According to WC, the tantalum hafnium tungsten nitride TaHfW₂N₄ [#25] (ordered, space group Pmm2, 67% unlike pairs) has an electronic DOS in a window of about ±0.4 eV centered on the Fermi energy of 0.251 states/eV per atom.
Experiment gives BN (hexagonal layered, P63/mmc) a smallest direct gap of 6.36 eV (film, 300 K, photocurrent excitation spectroscopy). According to rev-vdW-DF2, hexagonal BN (biaxially strained by -3% in the (0001) plane, cell otherwise fixed) has a calculated minimum direct energy gap of 3.792 eV.
At the PET-OMat-S (machine-learned potential) level, Mo₃Ir₃Ge₂Si [#174] shows a G_VRH of 87.16 GPa, an E_VRH of 232.3 GPa, an elastic stiffness coefficient c11 of 351.7 GPa, an elastic stiffness coefficient c12 of 182.2 GPa, an elastic stiffness coefficient c13 of 173.9 GPa and an elastic stiffness coefficient c33 of 323.8 GPa.
Experimentally, unstrained FeSi (cubic FeSi (B20), P213) has a smallest direct gap of 0.07 eV (single crystal, 7 K, spectroscopic ellipsometry). According to r2SCAN meta-GGA, epsilon-FeSi [P213] (+0.8% biaxial strain in the (001) plane) has a calculated minimum direct energy gap of 0.322 eV.
At the DFT (PBEsol) level, ordered Cs₀.₅Rb₀.₅Os₂O₆ [#119] ((001)-plane biaxial strain: -3%) shows an electronic DOS in a window of about ±0.4 eV centered on the Fermi energy of 0.496 states/eV per atom and a mean in-plane stress (negative in compression) of -7.448 GPa.
According to DFT (PBEsol), Na₂BeSiO₄ [#7] has a mean Na-site bond distance (CN = 4) of 2.328 angstrom.
At the PBE+D3 level, the bismuth iodide BiI₃ [#162] shows a conduction-band effective mass of 0.42 mₑ.
At the r2SCAN meta-GGA level, a two-dimensional crystal of SnSSe (+2.4% in-plane biaxial strain) (remark: doubtful) shows an ionization energy of 6.65 eV.
At the PBE+U level, the silver chromium fluoride Ag₂CrF₆ [#164] shows a maximum local spin moment of 2.860 μ_B.
At the DFT (PBEsol) level, Ta2W3N5 [Cm] (+1.5% biaxial strain in the (010) plane) shows a V/N of 10.5 A^3/atom.
According to HSE06 hybrid DFT, ordered Cd₀.₇₅Hg₀.₂₅Se [#8] has a calculated energy band gap of 0.81 eV.
According to DFT-LDA, Ta₄GeC₃ [#215] (+1.5% strain along the [001] axis, no transverse cell relaxation) has a ⟨d_NN⟩ of 2.138 angstrom, a shortest Ge–neighbor distance in the first coordination shell of 2.523 angstrom and a longest Ge–X distance (X = first-shell neighbor) of 2.523 angstrom.
Measurements on Mg0.25Zn0.75O (alloy, wurtzite, P63mc) find a band gap of 3.8 eV (film, 300 K, optical absorption). At the GW (G0W0@PBE) level, MgZn3O4 [P3m1] (+2% uniaxial strain along [0001]) shows a calculated minimum direct energy gap of 2.460 eV.
According to DFT (PBEsol), ordered Mg₀.₂₅Zn₀.₇₅S₀.₅Se₀.₅ [#38] has a V/N of 21.6 A^3/atom.
According to SevenNet-0 (machine-learned potential), intermetallic BaHfNi₄Al₆ [#191] has a V/N of 16.3 A^3/atom.
According to MACE-MPA-0 (machine-learned potential), Ga₂NAs [#156] (-1% uniaxial deformation along [112̄0]) has a V/N of 17.2 A^3/atom.
In experiments on Fe3Ga (Pm-3m), the volume is 12.45 Å³/atom (diffraction). According to PET-OMat-S (machine-learned potential), D019 Fe₃Ga has a V/N of 12.2 A^3/atom.
According to r2SCAN meta-GGA, WMoP₃Bi [#8] has a mean Bi-site bond distance (CN = 4) of 2.730 angstrom.
At the PBEsol+D3 level, S [#154] (biaxially strained by +1.5% in the (0001) plane, cell otherwise fixed) shows a conduction-band effective mass of 0.50 mₑ.
According to PET-OMAD-S (machine-learned potential), ordered Sn₀.₃₇₅Ge₀.₆₂₅ [#6] has a V/N of 27.2 A^3/atom.
At the rev-vdW-DF2 level, Sr2BiTaO6 [Pmm2] shows a mass density of 6.520 g/cm3, a ⟨d_NN⟩ of 2.103 angstrom, a unit-cell edge length a of 3.985 angstrom, a lattice constant b of 7.764 angstrom, a unit-cell parameter c of 5.443 angstrom and a mean Sr-site bond distance (CN = 6) of 2.697 angstrom.
At the CHGNet 0.3.0 (machine-learned potential) level, ordered Ga₀.₅Al₀.₅N [#156] ((112̄0)-plane biaxial strain: -1.6%) shows a V/N of 11.0 A^3/atom.
At the PBE0 level, Au₂ZnGeS₄ [#121] shows a calculated energy band gap of 1.28 eV.
According to PET-OMat-S (machine-learned potential), Fe₃GeS₄O [#187] has a B_0 of 74 GPa.
According to PET-OMAD-S (machine-learned potential), Sc₃B₂N₅ [#12] has a formation energy per atom of -0.86 eV per atom.
At the PET-OMat-S (machine-learned potential) level, ordered Hf₀.₅Ti₀.₅N [#123] (at 4 gigapascals) shows a lowest optical phonon frequency at Γ (imaginary shown as negative) of 196.4 cm^-1.
As measured, KI (NaCl structure, Fm-3m) at ambient pressure has an electron mass of 0.398 m_e (band mass, not polaron mass). According to r2SCAN meta-GGA, NaCl-type KI (at 4.5 gigapascals) has a conduction-band effective mass of 0.46 mₑ.
Measurements on Li2CuO2 (Immm) find a saturation moment per atom of 0.198 μB (single crystal, in a saturating field, 1.45 K, pulsed-field magnetization to 60 T). According to DFT (PBEsol), the lithium copper oxide Li₂CuO₂ [#71] has a total magnetic moment per atom of 0.20 μ_B/atom.
According to MACE-MPA-0 (machine-learned potential), ordered Ge₀.₂₅Si₀.₇₅O₂ [#5] ((001)-plane biaxial strain: -1.6%) has a V/N of 15.2 A^3/atom.
At the r2SCAN+D3(BJ)-ATM level, HfPt2S6 [C2/m] (on the lattice of HfPt2Se6) shows a calculated energy band gap of 1.10 eV.
At the rev-vdW-DF2 level, AgAuB2C2 [P-3m1] (-1% biaxial strain in the (0001) plane) shows a perpendicular strain ε_⊥ along the (0001) normal of 0.908 %.
Measurements on ZrFe2 (Fd-3m) find a volume of 14.83 Å³/atom (diffraction). At the EAM (force field) level, C15 ZrFe2 [Fd-3m] shows a V/N of 13.7 A^3/atom.